- HgGa2Te2Se2 [P1, triclinic]: rSCAN CBM effective mass 0.13 m_0
- Ruddlesden–Popper Sr3Ti2O7 [I4/mmm, tetragonal]: DFT-LDA CBM effective mass 0.56 m_0
- HfZrSn2S8 [C2/m, monoclinic], -2.4% biaxial strain in the (001) plane: DFT (r2SCAN) a-axis length 12.50 Å, length of lattice vector b 7.167 Å, c-axis length 7.332 Å, ρ 4.633 g/cc, mean nearest-neighbour distance 2.536 Å, minimum first-shell distance around Sn 2.532 Å
- vanadium diarsenide [I4/mmm, tetragonal]: PET-OMat-S (machine-learned potential) shear modulus (VRH average) 54.28 GPa, Hill Young's modulus EH 140.6 GPa, elastic constant C11 222.2 GPa, elastic constant C12 71.30 GPa, elastic constant C13 97.34 GPa, elastic constant C33 110.3 GPa
- GaAl6NAs6 [Cm, monoclinic]: GLLB-SC theoretical direct band gap 1.284 eV
- Pb2LiCuS2F2 [P-4m2, tetragonal], -2.4% biaxial strain in the (001) plane: hybrid DFT (HSE06) mean atomic volume 17.0 Å³ per atom
- arsenic(III) telluride, freestanding sheet: DFT (PBEsol) theoretical band-gap energy 0.58 eV
- SnZn3 [Pm-3m]: hybrid DFT (HSE06) E_f 0.14 eV/atom
- MgCd2SnO4 [Imm2, orthorhombic]: r²SCAN+rVV10 E_f -1.44 eV/atom
- MnPtNi2 [P4/mmm, tetragonal]: PBEsol+SOC net magnetization 1.11 μ_B/atom
- Hf5In3 [Cmmm, orthorhombic]: HSE12s near-Fermi-level density of states (DOS, window half-width ≈ 0.2 eV) 0.596 states/eV per atom
- Sc4FeAl3 [P4/mmm]: PET-OMat-S (machine-learned potential) (remark: without LO-TO splitting) ω_max(Γ) 323 1/cm
- Al2SSe2 [I41md]: hybrid DFT (HSE06) CBM effective mass 0.41 m_0
- LiTiZr2O6 [I4/m, tetragonal]: DFT (PBEsol) E_f -2.77 eV/atom
- V3C [Cmcm, orthorhombic]: GFN1-xTB (tight binding) (remark: doubtful: it relaxed to a cell whose proportions differ from the given one's by over 8%) mean atomic volume 11.6 Å³ per atom
- Sb3Se4 [P63/m]: DFT (r2SCAN) a-axis length 10.81 Å, c-axis length 3.934 Å, ρ 5.679 g/cc, mean nearest-neighbour distance 2.809 Å
- NbAl8 [I4/mmm, tetragonal]: HISS mean atomic volume 16.1 Å³ per atom
- Pb6S2SeTe3 [C2/m, monoclinic]: rMGGAC strong-absorption onset (α = 10 μm⁻¹) 1.850 eV, R(589 nm) 47.60 %, refractive index n (λ = 589 nm) 5.290, Im(ñ) at 589 nm 0.906, refractive index n (λ = 193 nm) 0.960, Im(ñ) at 193 nm 1.634
- C6H2B2Cl2Se4 [P-1]: rVV10 (remark: doubtful) reciprocal of the direction-averaged inverse hole effective mass 2.803 m_0
- nickel titanium oxide [R32, rhombohedral], R32 order with 75% unlike pairs: hybrid DFT (HSE06) (remark: doubtful: it includes the strain energy of another functional's geometry) relative energy vs. the R-3 ordering with 25% heteroatomic pairs 43.10 meV/atom
- Co2Pd3Pt4 [C2/m, monoclinic]: PET-OMat-S (machine-learned potential) shear modulus (VRH average) 71.84 GPa, Hill Young's modulus EH 191.4 GPa, Poisson's ratio νH in the Hill approximation 0.332, isotropic aggregate VP 4.311 km s⁻¹, transverse elastic wave velocity in the polycrystal 2.161 km s⁻¹, elastic-constant Debye temperature TD 295.2 K
- HfZr2Ru4Ge4 [Immm, orthorhombic]: hybrid DFT (HSE06) mean atomic volume 16.3 Å³ per atom
- C16H6Cl2N4 [P21/c, monoclinic], at 1 GPa: HSE06+D3(BJ) mean atomic volume 10.6 Å³ per atom; vs experiment: C16H6Cl2N4 (P21/c) at ambient pressure: volume 11.69 Å³/atom (296 K, diffraction)
- Li2CrBr4 [C2/m]: DFT (PBEsol) E_f -1.25 eV/atom
- HgZnSSe [P63mc, hexagonal]: DFT (r2SCAN) mean atomic volume 24.3 Å³ per atom
- VCu3 [P63/mmc, hexagonal]: MACE-MPA-0 (machine-learned potential) (remark: not the ground state) mean atomic volume 12.7 Å³ per atom
- HfTiNbSn [P4mm, tetragonal], +1.6% biaxial strain in the (001) plane: hybrid DFT (HSE06) near-Fermi-level density of states (DOS, window half-width ≈ 0.2 eV) 0.466 states/eV per atom, average Fermi velocity 4.928 10⁵ m/s, strain energy 6.926 meV/atom, mean biaxial stress (tension positive) 3.320 GPa
- Sc3ZrAu2 [P4/mmm, tetragonal]: MACE-MPA-0 (machine-learned potential) mean atomic volume 20.9 Å³ per atom
- Ag2N2C2SO [Pm, monoclinic]: SevenNet-l3i5+D3(BJ) (machine-learned potential) bulk elastic modulus 16 GPa
- Pb4Sn2S3Se3 [Cm, monoclinic], -0.5% biaxial strain in the (100) plane: hybrid DFT (HSE06) theoretical direct band gap 0.585 eV, strain energy 0.276 meV/atom, mean biaxial stress (tension positive) -0.299 GPa
- Fe5Co2Pd [I-4m2], +1% biaxial strain in the (001) plane: SevenNet-0 (machine-learned potential) (remark: doubtful: it relaxed to a cell whose proportions differ from the given one's by over 8%) mean atomic volume 11.9 Å³ per atom
- Cs2CaMn2Te4 [C2/m, monoclinic], +2.4% biaxial strain in the (010) plane, other dimensions held: DFT (r2SCAN) largest local magnetic moment (spin contribution) 4.329 μ_B, strain energy 5.729 meV/atom, mean biaxial stress (tension positive) 0.997 GPa